We ran a learned potential, on a structure that the potential relaxed and DFT didn't on Cs2 Re1 Ta1 Te6 (space group P-3m1, #164) and found that its volume by a learned potential, on a structure that it relaxed and DFT didn't is 33.56 Å³ per atom, its formation energy by a learned potential, on a structure that it relaxed and DFT didn't is -0.494 eV per atom and its energy above rivals by a learned potential, on a structure that it relaxed and DFT didn't is 148 meV per atom.
When Cs6 Mo1 O12 W2 (space group Fddd, #70) is calculated with r²SCAN, of the electrons alone, at long wavelengths, the refractive index is 1.594 and the birefringence is 0.031.
We ran r²SCAN+rVV10 on Na8Ni3Ga4 (space group P-3m1) and found that its theoretical band gap is 0.00 eV.
We ran r²SCAN on Th2SnPo (space group R3m) and found that its net moment is 0.00 μB/atom.
When As2 Pd1 Ra1 (space group Cmcm, #63) is calculated with r²SCAN+rVV10, the net moment is 0.00 μB/atom.
When As1 Ba1 H1 Zn1 (space group P3m1, #156) is calculated with r²SCAN with independent particles and r²SCAN's gap, where absorption reaches 1 per μm (remark: by direct transitions alone, 0.19 eV above the indirect gap), the photon energy at which absorption reaches 1 per μm is 1.61 eV.
We ran a switching path (energies and Berry phases in r²SCAN) on Ac1 Cs1 Ge1 Te4 (space group P21, #4) and found that its ideal switching field is 6.8 MV/cm.
We ran r²SCAN on P1 Sb1 Th2 (space group R-3m, #166) and found that its resistivity at 300 K of a square wire 8 nm wide in r2SCAN is 58.8 μΩ cm.
When MgGa2GeO6 (space group R3) is calculated with r²SCAN, the hole mass in the heaviest direction is 2.89 mₑ, the holes' distance to the next band at their edge is 0.24 eV, the electrons' least distance to the next band, among the states near their edge is 3.75 eV and the holes' least distance to the next band, among the states near their edge is 0.06 eV.
We ran r²SCAN+rVV10 on metaboric acid (space group Pna21, #33) and found that its volume is 6.7 Å³/atom. Experiment gives HBO2 (P21/c) a volume of 8.87 Å³/atom (diffraction).
We ran r²SCAN on Ce2 N2 Se1 (space group P-3m1, #164) and found that its density is 6.89 g/cm³, its energy above competing phases is -113 meV/atom and its cohesive energy is 5.91 eV/atom.
When Li4PdCd3 (space group I4/mmm) is calculated with GGA-PBEsol, the mean linear thermal expansion at 300 K in the full quasi-harmonic approximation by PBEsol is 56.1 10⁻⁶/K, the share of the other modes' expansion at 300 K that stiffening modes cancel, by PBEsol is 0.0 % and the product of the bulk modulus at 0 K and the squared mean linear expansion at 300 K by PBEsol is 59.4 J/(m³ K²).
We ran r²SCAN, averaged at 300 K on Cr1 Hf1 K1 S4 (space group P2/m, #10) and found that its mean hole mass is 0.84 mₑ.
We ran phonons alone in PBEsol, at 300 K on Sc3Be2Si2As (space group R-3m) and found that its mean free path of electrons at 300 K is 10.1 nm.
When Al1 Cu1 Mg1 (space group Pnma, #62) is calculated with r²SCAN+rVV10, the mean absorption of a small sphere in water from 700 to 1350 nm is 2.8 μm² per μm³ and the mean absorption of a small sphere in water from 400 to 700 nm is 10.8 μm² per μm³.
When Cd2 Pd1 Sr6 (space group P-62m, #189) is calculated with r²SCAN, the width of the hyperbolic range of photon energy is 0.00 eV, the chroma C* is 13, the lightness L* is 85, the redness a* is -2, the yellowness b* is 13 and the least plasma energy over polarisations is 2.45 eV.
When Ba1 K4 P2 (space group R-3m, #166) is calculated with r²SCAN, the net moment is 0.00 μB/atom.
We ran a learned potential, on slabs that it relaxed and DFT didn't on Ba1 Ge2 Ru2 (space group Fddd, #70) and found that its mean surface energy of the equilibrium shape, from slabs that a learned potential relaxed and DFT didn't is 1.41 J/m², its share of the equilibrium shape on its main form of face, from slabs that a learned potential relaxed and DFT didn't is 58 %, its flatness of the equilibrium shape, from slabs that a learned potential relaxed and DFT didn't is 1.32, its elongation of the equilibrium shape, from slabs that a learned potential relaxed and DFT didn't is 1.12 and its sphericity of the equilibrium shape, from slabs that a learned potential relaxed and DFT didn't is 0.93.
When CsAu3S2 (space group P-3m1) is calculated with r²SCAN, the net moment is 0.00 μB/atom.
We ran r²SCAN+rVV10 on Ac4 Bi1 O4 Sb3 (space group Pmm2, #25) and found that its width of the clear window above the lowest plasmon is 0.00 eV, its width of the hyperbolic range of photon energy is 2.29 eV, its chroma C* is 16, its lightness L* is 79, its redness a* is 7 and its yellowness b* is 14.
We ran GGA-PBEsol on C1 N2 Sc4 Sn1 (space group P3m1, #156) and found that its phonon-limited resistivity at 300 K is 20.9 μΩ cm.
We ran r²SCAN+rVV10 on As2 Ir1 Re1 Te2 (space group P21, #4) and found that its energy of formation is -0.18 eV/atom.
When niobium oxynitride (space group I41md, #109) is calculated with optB86b-vdW, the net moment is 0.00 μB/atom.
When Sb1 Te1 Y1 Zn1 (space group R3m, #160) is calculated with r²SCAN+rVV10, the theoretical band gap is 0.00 eV.